{"compound": "silver iodide", "space_group": "P3m1", "method": "r²SCAN+D4", "atomic volume [Å³/atom]": 31.9, "experimental value": "AgI (P6mm): volume = 34.45 Å³/atom (diffraction)"}
{"compound": "Mn2TiSn", "space_group": "Fm-3m", "method": "r2SCAN", "atomic volume [Å³/atom]": 16.2}
{"compound": "Nb2CBr2", "space_group": "R-3m", "method": "r²SCAN+rVV10", "heat of formation [eV atom⁻¹]": -0.94}
{"compound": "Mg5CdAs4", "space_group": "P3m1", "method": "HSE06", "theoretical smallest direct band-gap energy Eg,dir [eV]": 1.36}
{"compound": "rubidium tetrafluoroberyllate", "space_group": "Pnma", "method": "PBE0", "atomic volume [Å³/atom]": 16.9, "experimental value": "volume = 16.21 Å³/atom (diffraction)"}
{"compound": "Mo3Si2O13", "space_group": "P1", "method": "HSE06", "theoretical smallest direct band-gap energy Eg,dir [eV]": 3.19}
{"compound": "Lu3BiO4Cl4", "space_group": "P4mm", "method": "r²SCAN+rVV10", "atomic volume [Å³/atom]": 16.5}
{"compound": "MnCoSi", "space_group": "Ima2", "method": "r2SCAN", "magnetic moment [Bohr magnetons per atom]": 1.38}
{"compound": "Mn3Re2O12", "space_group": "R-3", "method": "r2SCAN", "density [g/cm3]": 6.82, "decomposition energy ΔEd (compound minus competing phases) [meV per atom]": 68, "cohesion energy [eV atom⁻¹]": 5.30}
{"compound": "KNiF4", "space_group": "Cmcm", "method": "r²SCAN+U", "atomic volume [Å³/atom]": 13.3}
{"compound": "BeHF", "space_group": "P21/c", "method": "r²SCAN+rVV10", "density [g/cm3]": 1.67, "decomposition energy ΔEd (compound minus competing phases) [meV per atom]": 69, "cohesion energy [eV atom⁻¹]": 4.10}
{"compound": "Cr3F7", "space_group": "Cmmm", "method": "r²SCAN+U", "heat of formation [eV atom⁻¹]": -2.79}
{"compound": "SmMg5Tl3", "space_group": "Amm2", "method": "r2SCAN", "heat of formation [eV atom⁻¹]": -0.19}
{"compound": "NaTi2Cl6", "space_group": "P-31m", "method": "rev-vdW-DF2", "remark": "the magnetic order is undecided", "maximum magnetic moment on an individual atom [μ_B]": 1.13, "magnetisation μ0M [T]": 0.17, "modulus of the electron spin polarization P(EF) [%]": 100, "energy by which FM order is favored over the best competing order [meV per magnetic atom]": 1}
{"compound": "vanadium dioxide", "space_group": "Cm", "method": "r²SCAN+U", "maximum magnetic moment on an individual atom [μ_B]": 0.97, "magnetisation μ0M [T]": 0.40, "energy by which FM order is favored over the best competing order [meV per magnetic atom]": 32}
{"compound": "WZ aluminum arsenide", "method": "r2SCAN", "magnetic moment [Bohr magnetons per atom]": 0.00}
{"compound": "CoTaN2", "space_group": "P63/mmc", "method": "r2SCAN", "maximum magnetic moment on an individual atom [μ_B]": 2.08, "magnetisation μ0M [T]": 0.60, "modulus of the electron spin polarization P(EF) [%]": 29, "energy by which FM order is favored over the best competing order [meV per magnetic atom]": 22}
{"compound": "pyrargyrite silver thioantimonite", "method": "r2SCAN", "optical dielectric constant calculated with r2SCAN": 8.54}
{"compound": "BaSrO2", "space_group": "I41/amd", "method": "HSEsol", "heat of formation [eV atom⁻¹]": -2.73}
{"compound": "Ra2GaF7", "space_group": "C2/m", "system": "metal: Li", "method": "r²SCAN+rVV10", "reductive stability limit versus lithium metal [V]": 2.50, "theoretical Li capacity of the first reduction plateau [mAh/g]": 61}
{"compound": "PbNiCo3O8", "space_group": "C2/m", "method": "r²SCAN+U", "heat of formation [eV atom⁻¹]": -1.07}
{"compound": "CsRhTiO4", "space_group": "Pmmn", "method": "r²SCAN+rVV10", "density [g/cm3]": 5.37, "decomposition energy ΔEd (compound minus competing phases) [meV per atom]": 14, "cohesion energy [eV atom⁻¹]": 5.50}
{"compound": "cesium hexachlorotantalate", "space_group": "C2/c", "method": "HSEsol", "atomic volume [Å³/atom]": 29.6}
{"compound": "silver bismuth selenide", "space_group": "Pnma", "method": "r²SCAN+D4", "density [g/cm3]": 7.12, "decomposition energy ΔEd (compound minus competing phases) [meV per atom]": 50, "experimental value": "AgBiSe2 (P-3m1): density = 7.95 g/cm³ (300 K, X-ray density)"}